First-principles data

With PBEsol, we obtain for Ru2Co4PtGe2Si2 (P3m1, No. 156) a calculated band-gap energy of 0.00 eV.
With PBE, we obtain for the (11-20) WZ indium monophosphide surface (4.2 Å film) a calculated band-gap energy of 2.03 eV. When InP (P63mc) is measured, the band gap is 1.42 eV (nanostructure, 300 K, photoluminescence).
Calculations on the (11-20) surface of wurtzite MgO (P63mc) (5.0 Å film) with r2SCAN+D4 yield a calculated band-gap energy of 3.40 eV. In the lab, bulk MgO (NaCl type, Fm-3m) shows a band gap of 8.0 eV.
Calculations on the (10-10) surface of cinnabar-type HgSe (P3121) (9.8 Å film) with HSE06@PBE yield a calculated band-gap energy of 1.94 eV. Experiment gives bulk HgSe (F-43m) a band gap of 0.0 eV (zero-gap material).
With HSE06, we obtain for the (11-20) facet of magnesium mercury zinc telluride MgHgZnTe3 (P3m1, No. 156) (9.0 Å film) a calculated band-gap energy of 2.19 eV.
With HSE06@PBE, we obtain for mercury(II) sulfate (HgSO4) (Pmn2_1, No. 31) a calculated band-gap energy of 3.18 eV. As measured, it has a band gap of 4.13 eV (298 K, UV-Vis-NIR transmittance).
With HSE06@PBE, we obtain for the (11-20) ordered In0.5Ga0.5N surface (P3m1, No. 156) (6.7 Å film) a calculated band-gap energy of 1.79 eV. Experimentally, In0.5Ga0.5N (alloy, wurtzite, P63mc) has a band gap of 1.75 eV (film, 295 K, optical absorption).
Calculations on intermetallic IrRu (C2/m, No. 12) with PBEsol yield a calculated band-gap energy of 0.00 eV.
With HSE06@PBE, we obtain for an ultrathin sheet of ordered In0.5Ga0.5Se (P6_3mc, No. 186) (1 layer) a calculated band-gap energy of 2.35 eV.
Calculations on BaSeS3 (P2_1/m, No. 11) with PBEsol yield a calculated band-gap energy of 0.80 eV.
With LDA, we obtain for a sheet of PbBr2 (Cmce) (1 layer) a calculated band-gap energy of 2.61 eV. As measured, bulk PbBr2 (Pnma) has an optical gap of 3.93 eV (8 K, two-photon excitation spectroscopy).
Calculations on aluminium nitride (AlN) (P-6m2, No. 187) with rev-vdW-DF2 yield a calculated band-gap energy of 1.79 eV. Experiment gives AlN (P63mc) a band gap of 6.02 eV (298 K, direct).
Calculations on an ultrathin sheet of ordered W0.5Mo0.5S2 (Cm, No. 8) (1 layer) with GLLB-SC yield a calculated band-gap energy of 2.45 eV. As measured, W0.5Mo0.5S2 (alloy, P63/mmc) has an optical gap of 1.87 eV (1 layer, reflectance contrast at room temperature).
Calculations on ordered W0.25Mo0.75Se2 (Pmm2, No. 25) with LDA yield a calculated band-gap energy of 0.70 eV.
With LDA, we obtain for the potassium tantalum niobium oxide K2TaNbO6 (P4/mmm, No. 123) a calculated band-gap energy of 1.66 eV. In the lab, KTa0.5Nb0.5O3 (alloy) shows a band gap of 3.6 eV.
Calculations on BaSrZrTiO6 (Pmmm, No. 47) with rSCAN yield a calculated band-gap energy of 2.72 eV.
Calculations on the barium zirconium titanium oxide Ba2ZrTiO6 (Fm-3m, No. 225) with PBEsol yield a calculated band-gap energy of 2.34 eV. In the lab, Ba2ZrTiO6 (alloy, Pm-3m) shows a band gap of 3.3 eV (diffuse reflectance).
Calculations on Sr2OS (R-3m, No. 166) with PBE0@PBE yield a calculated band-gap energy of 4.25 eV.
Calculations on Ge2SnN4 (I-42d) with HSE06@PBE yield a calculated band-gap energy of 2.02 eV.
Calculations on the (11-20) In3AsSb2 surface (P3m1, No. 156) (9.0 Å film) with LDA yield a calculated band-gap energy of 0.76 eV.
Calculations on InGa2AlP2As2 (Pm) with PBE+D3 yield a calculated band-gap energy of 0.61 eV.
With r2SCAN, we obtain for VMn7CN (P4/mmm, No. 123) (remark: doubtful) a calculated band-gap energy of 0.00 eV.
Calculations on the scandium gallium aluminum oxide ScGaAl2O6 (Cm, No. 8) with PBEsol yield a calculated band-gap energy of 3.71 eV.
Calculations on the (100) facet of rutile (titanium(IV) oxide) (11.5 Å film) with PW91 yield a calculated band-gap energy of 2.07 eV. Experiment gives bulk TiO2 (rutile, P42/mnm) a band gap of 3.02 eV.